First-principles data

When Ti₂TaNbRu₄ in Pmmm is calculated with PET-MAD-S 1.6 (machine-learned potential) (remark: without LO-TO splitting), the highest phonon wavenumber at q = 0 (without LO–TO splitting) is 273 cm-1.

When ScBi2FeO6 in R3 (-0.75% uniaxial strain along [0001]) is calculated with PET-OMat-S (machine-learned potential) (remark: not the ground state; without LO-TO splitting), the highest phonon wavenumber at q = 0 (without LO–TO splitting) is 634 cm-1.

When In₂AlSb₂As in P3m1 is calculated with GGA-PBE (remark: without LO-TO splitting), the highest phonon wavenumber at q = 0 (without LO–TO splitting) is 333 cm-1.

When rock-salt ScN is calculated with PW91 (remark: without LO-TO splitting), the highest phonon wavenumber at q = 0 (without LO–TO splitting) is 290 cm-1. In experiments on ScN (Fm-3m), the highest zone-centre phonon is 340.7 cm⁻¹ (film, spectroscopic ellipsometry).

We ran PET-OMat-S+D3(BJ) (machine-learned potential) on CuGa₅S₈ in P-42m (remark: without LO-TO splitting) and found that its highest phonon wavenumber at q = 0 (without LO–TO splitting) is 390 cm-1.

When ZnO in F-43m (+0.8% uniaxial strain along [111]) is calculated with GGA-PBE (remark: without LO-TO splitting), the highest phonon wavenumber at q = 0 (without LO–TO splitting) is 359 cm-1. Experiment gives unstrained ZnO (P63mc) a highest zone-centre phonon of 551.7 cm⁻¹ (single crystal, 10 K, inelastic neutron scattering).

We ran LDA on ZnS in F-43m (at the lattice parameters of ZnSe) (remark: without LO-TO splitting) and found that its highest phonon wavenumber at q = 0 (without LO–TO splitting) is 221 cm-1. Measurements on unstrained ZnS (F-43m) find a highest zone-centre phonon of 277.5 cm⁻¹ (16 K, Raman scattering).

We ran PET-OMat-S (machine-learned potential) on MnCoPd₃Ni₃ in P-4m2 (remark: without LO-TO splitting) and found that its highest phonon wavenumber at q = 0 (without LO–TO splitting) is 247 cm-1.

We ran SevenNet-0 (machine-learned potential) on B2 CoFe (remark: without LO-TO splitting) and found that its highest phonon wavenumber at q = 0 (without LO–TO splitting) is 187 cm-1.

We ran GGA-PBEsol on 8H-SiC in P63mc (+2% biaxial strain in the (0001) plane) (remark: without LO-TO splitting) and found that its highest phonon wavenumber at q = 0 (without LO–TO splitting) is 924 cm-1. Measurements on unstrained SiC (3C (zinc blende), F-43m) find a highest zone-centre phonon of 797.5 cm⁻¹ (292 K, FTIR reflectance).

We ran PBEsol+D3(BJ) on cadmoselite (CdSe) (under uniaxial strain of +1% in the [0001] direction, other dimensions fixed) (remark: without LO-TO splitting) and found that its highest phonon wavenumber at q = 0 (without LO–TO splitting) is 200 cm-1.

We ran GGA-PBEsol on Ga2CS in R3m (+2% uniaxial strain along [0001]) (remark: without LO-TO splitting) and found that its highest phonon wavenumber at q = 0 (without LO–TO splitting) is 623 cm-1.

We ran LDA on GeSb₂S₄ in I-4m2 (remark: without LO-TO splitting) and found that its highest phonon wavenumber at q = 0 (without LO–TO splitting) is 231 cm-1.

When β-Bi₂Pd (-3.6% axial strain in the [110] direction) is calculated with LDA (remark: without LO-TO splitting), the highest phonon wavenumber at q = 0 (without LO–TO splitting) is 113 cm-1.

We ran GGA-PBEsol on KLiSe in P4/nmm (under uniaxial strain of +1.6% in the [100] direction, other dimensions fixed) (remark: without LO-TO splitting) and found that its highest phonon wavenumber at q = 0 (without LO–TO splitting) is 364 cm-1.

When PtNiGeSi in Pm is calculated with PET-OMat-S (machine-learned potential) (remark: without LO-TO splitting), the highest phonon wavenumber at q = 0 (without LO–TO splitting) is 375 cm-1.